Simulation summary

Compound, Space group, Case, Theory, Remark, Result, measured
ZrPdAuIn, F-43m, "+2% biaxial strain in the (111) plane, other dimensions held", r²SCAN, -, density of states within about 0.2 eV of the Fermi energy 0.439 states/eV per atom; mean carrier speed at the Fermi energy 6.002 10⁵ m/s; strain energy per atom 14.52 meV per atom; mean biaxial stress (tension positive) 5.925 GPa, -
cubic BaBiHgK, F-43m, -, TPSS, -, ΔHf -0.6 eV atom⁻¹, -
rhombohedral O2PdZn, R-3m, -, PET-OMat-S (machine-learned potential), -, GH 50.54 GPa; VRH-averaged elastic modulus E 134.6 GPa; c11 153.8 GPa; c12 85.17 GPa; c13 97.52 GPa; c33 469.6 GPa, -
monoclinic Ba4ISbTe2, P2, -, HSE03, -, calculated bandgap 1.0 eV, -
orthorhombic Ga2LaPd2Pt, Cmmm, -3.6% (010) biaxial strain, PBEsol, -, density of states within about 0.2 eV of the Fermi energy 0.533 states/eV per atom; strain energy per atom 42.50 meV per atom; mean biaxial stress (tension positive) -11.00 GPa, -
VNbO4, I-4m2, -, LDA, -, calculated bandgap 0.0 eV, -
triclinic C7H10O5, P1, at p = 3 GPa, r2SCAN+D3(BJ), without LO-TO splitting, highest optical phonon frequency at Γ 3213 cm⁻¹, -
orthorhombic CS2, Pbcn, -, HSE06+D3, -, average volume per atom 30 A^3/atom, -
monoclinic N8Si3Sn3, C2, -, HSE06, -, calculated bandgap 2.8 eV, -
tetragonal Ni2P2Y, P4/nmm, -, r²SCAN, -, ΔHf -1.1 eV atom⁻¹, -
orthorhombic IrMnRhV, Pmmm, -, LDA, -, magnetization M 0.3 μB/atom, -
monoclinic GeIr4Si3Zr4, Pm, -1.5% [100] uniaxial strain, HISS, -, average volume per atom 16 A^3/atom, -
MnSnGe, I4mm, spins up-down-up-down, r²SCAN, -, maximum local spin moment 3.059 μ_B, -
monoclinic CuNb13O33, C2/m, +1.5% (100) biaxial strain, HSE06, -, average volume per atom 14 A^3/atom, "unstrained CuNb13O33 (C2/m): volume 14.04 Å³/atom (294 K, diffraction)"
Fe4MnGa5, P4/mmm, -, v2-sregTM, -, density of states within about 0.2 eV of the Fermi energy 0.936 states/eV per atom; spin polarization near EF -68.01 %; maximum local spin moment 2.353 μ_B, -
tetragonal AlGa4P5, I-4m2, at p = 6 GPa, GFN1-xTB (tight binding), -, average volume per atom 21 A^3/atom, -
cubic AlPt7, Fm-3m, at p = 4 GPa, MS0, -, average volume per atom 14 A^3/atom, -
cubic double perovskite Sr2WCdO6, Fm-3m, -, r²SCAN, doubtful, reciprocal of the direction-averaged inverse hole effective mass 0.626 m₀, -
tetragonal Al5MnNi2, I4/mmm, -, PBEsol, without LO-TO splitting, highest optical phonon frequency at Γ 374 cm⁻¹, -
wurtz-kesterite Cu2S4SiZn, -, -0.5% [100] uniaxial strain, r²SCAN, -, reciprocal of the direction-averaged inverse hole effective mass 0.851 m₀; strain energy per atom 0.195 meV per atom; uniaxial stress σ (positive in tension) -0.802 GPa, -
trigonal Nb3SSe7Ti, P3m1, -, rVV10, -, density of states within about 0.4 eV of the Fermi energy 0.536 states/eV per atom, -
hexagonal LiO, P63/mmc, -, PBEsol+D3(BJ), doubtful, reciprocal of the direction-averaged inverse hole effective mass 2.492 m₀, -
BiGaTe3, R3m, -, MS-PBEl, -, density of states within about 0.2 eV of the Fermi energy 0.585 states/eV per atom, -
rhombohedral In4S2Se, R-3m, lattice parameters set to Bi4SeS2 values, rVV10, -, density of states within about 0.2 eV of the Fermi energy 0.450 states/eV per atom, -